{"compound": "bismuth antimonate (BiSbO₄)", "space_group": "No. 65", "system": "-1.6% (001) biaxial strain", "method": "MACE-MPA-0 (machine-learned potential)", "energy relative to the unstrained cell [meV/atom]": 5.784, "mean in-plane stress, positive in tension [GPa]": -3.967}
{"compound": "Cd6SSe2Te3", "space_group": "P3m1", "method": "Stillinger-Weber (force field)", "volume [Å³/atom]": 30}
{"compound": "SrAl₂Ag", "space_group": "No. 123", "method": "PBEsol", "calculated band gap [eV]": 0.0}
{"compound": "tin monocarbide (SnC)", "space_group": "No. 44", "method": "LDA", "density of states within about 0.2 eV of the Fermi level [states/eV per atom]": 0.284}
{"compound": "CaMnAsBr", "space_group": "No. 25", "method": "PBE", "remark": "not the ground state; doubtful: it includes the strain energy of another functional's geometry", "formation energy [eV/atom]": -0.7}
{"compound": "ordered Hf₀.₅Zr₀.₅O₂", "space_group": "No. 65", "system": "+3% (001) biaxial strain", "method": "SCAN", "volume [Å³/atom]": 13}
{"compound": "ordered In₀.₅Ga₀.₅", "space_group": "No. 166", "method": "RPBE", "mean Fermi velocity [10⁵ m/s]": 13.12, "energy relative to the CsCl type structure [meV/atom]": 5.67}
{"compound": "silicon(IV) oxide (SiO₂)", "space_group": "No. 46", "method": "PBE", "lattice constant a [Å]": 10.00, "lattice constant b [Å]": 8.605, "lattice constant c [Å]": 5.151, "density [g/cm³]": 1.800, "mean distance to the nearest neighbour [Å]": 1.632, "shortest distance from Si to its first shell of neighbours [Å]": 1.625, "lab value": "SiO2 (α-tridymite): density = 2.26 g/cm³"}
{"compound": "PbCaFe2O6", "space_group": "P4/mmm", "method": "LAK", "density of states within about 0.2 eV of the Fermi level [states/eV per atom]": 0.106, "spin polarisation near the Fermi level [%]": 91.77, "largest spin moment on one atom [μB]": 3.523}
{"compound": "CsCl-type YZn", "system": "-1% (111) biaxial strain", "method": "PBEsol", "lattice constant a [Å]": 3.503, "density [g/cm³]": 5.960, "mean distance to the nearest neighbour [Å]": 3.023, "shortest distance from Zn to its first shell of neighbours [Å]": 3.023, "longest distance from Zn to its first shell of neighbours [Å]": 3.066, "strain normal to the (111) plane [%]": 0.585, "lab value": "unstrained YZn (CsCl type, Pm-3m): a = 3.577 Å (298 K)"}
{"compound": "C15 ZrIr₂", "method": "r2SCAN", "remark": "without LO-TO splitting", "highest zone-center phonon frequency [cm-1]": 255}
{"compound": "ordered Zr₀.₅Ti₀.₅PdSi₂", "space_group": "No. 6", "system": "+3% shear deformation between [010] and [001]", "method": "PBEsol", "density of states within about 0.2 eV of the Fermi level [states/eV per atom]": 0.418, "energy relative to the unstrained cell [meV/atom]": 3.234, "shear stress [GPa]": 2.288}
{"compound": "ordered AlP₀.₂As₀.₄Sb₀.₄", "space_group": "No. 8", "method": "PBE", "formation energy [eV/atom]": -0.4}
{"compound": "monoclinic GaAlO3", "space_group": "C2/m", "system": "+1.5% biaxial strain in the (001) plane", "method": "PBEsol", "volume [Å³/atom]": 10}
{"compound": "Al₃PAs₂", "space_group": "No. 156", "method": "PBE", "volume [Å³/atom]": 23}
{"compound": "GeZrO₄", "space_group": "No. 115", "method": "TPSS", "calculated band gap [eV]": 1.2}
{"compound": "Pb2HfTiO6", "space_group": "P4/mmm", "method": "r2SCAN", "calculated band gap [eV]": 2.0}
{"compound": "cubic perovskite caesium cadmium fluoride", "space_group": "No. 221", "method": "GW (G0W0@PBE)", "calculated band gap [eV]": 6.1}
{"compound": "Hg₆S₂Se₃Te", "space_group": "No. 156", "system": "-1% (0001) biaxial strain", "method": "PET-OMAD-S+D3(BJ) (machine-learned potential)", "volume [Å³/atom]": 27}
{"compound": "Li₂BiSbS₄", "space_group": "No. 51", "system": "P = 0.5 GPa", "method": "PBEsol", "volume [Å³/atom]": 21}
{"compound": "Co₂NiSi₆", "space_group": "No. 139", "system": "+1% strain applied along the [110] axis", "method": "r2SCAN", "density of states within about 0.2 eV of the Fermi level [states/eV per atom]": 0.235}
{"compound": "wurtzite boron monoarsenide", "method": "PBEsol", "remark": "without LO-TO splitting", "highest zone-center phonon frequency [cm-1]": 701, "lab value": "BAs (zinc blende, F-43m): highest zone-centre phonon = 697.7 cm⁻¹ (single crystal, Raman spectroscopy)"}
{"compound": "ordered Ta₀.₂₅Nb₀.₇₅Se₂", "space_group": "No. 10", "system": "+1.5% strain applied along the [100] axis", "method": "PBEsol", "calculated band gap [eV]": 0.0}
{"compound": "MoReSe₄", "space_group": "No. 187", "method": "MS2", "net magnetic moment [μB/atom]": 0.1}
{"compound": "beta′-ZnAg", "method": "PBE", "elastic constant C44 [GPa]": 54.83, "Poisson's ratio (Hill average)": 0.386, "lab value": "C44 = 54.8 GPa (ultrasonic pulse-echo data of Matsuo 1980)"}
{"compound": "Si2CGe", "space_group": "R3m", "system": "-0.8% biaxial strain in the (0001) plane", "method": "PBE", "strain normal to the (0001) plane [%]": 0.653}
{"compound": "Nb₂SC MAX phase", "space_group": "No. 194", "method": "PBE", "remark": "doubtful: it includes the strain energy of another functional's geometry", "formation energy [eV/atom]": -0.9}
{"compound": "rock-salt calcium monosulfide", "system": "ε_biax = +1.5% in the (001) plane, all other strains zero", "method": "PET-MAD-S 1.6 (machine-learned potential)", "energy relative to the unstrained cell [meV/atom]": 4.811, "mean in-plane stress, positive in tension [GPa]": 2.129}
{"compound": "WRuCuAl", "space_group": "No. 47", "system": "P = 7.5 GPa", "method": "WC", "calculated band gap [eV]": 0.0}
{"compound": "Co₂Pd", "space_group": "No. 164", "system": "+1.5% strain along the [0001] axis, no transverse cell relaxation", "method": "PBE", "density of states within about 0.2 eV of the Fermi level [states/eV per atom]": 0.908, "mean Fermi velocity [10⁵ m/s]": 3.611, "spin polarisation near the Fermi level [%]": -61.79, "largest spin moment on one atom [μB]": 1.810, "energy relative to the unstrained cell [meV/atom]": 2.781, "uniaxial stress, positive in tension [GPa]": 4.881}
{"compound": "Zr4WSi5", "space_group": "R-3m", "system": "at 6 GPa", "method": "PBEsol", "calculated band gap [eV]": 0.0}
{"compound": "Ni", "space_group": "Fm-3m", "method": "LDA", "density of states within about 0.2 eV of the Fermi level [states/eV per atom]": 1.667, "mean Fermi velocity [10⁵ m/s]": 2.865, "spin polarisation near the Fermi level [%]": -79.65, "largest spin moment on one atom [μB]": 0.650, "lab value": "ordered moment = 0.62 μB (for Ni, neutron scattering)"}